First-principles data

## trigonal MoIr2Si2 (P-3m1, trigonal)
PBEsol results
B0: 235 GPa

## tetragonal Au3Cu (I4/mmm, tetragonal), -1.2% equibiaxial strain in (100)
PBEsol results
volume: 15.7 Å³/atom
experiment: unstrained Au3Cu (Pm-3m): volume 15.58 Å³/atom (diffraction)

## monoclinic RbNa2Ce3S6 (C2/m, monoclinic)
HSE03 results
total magnetic moment per atom: 0.25 μ_B/atom

## PdCu4Sn (F-43m)
r2SCAN results
volume: 13.6 Å³/atom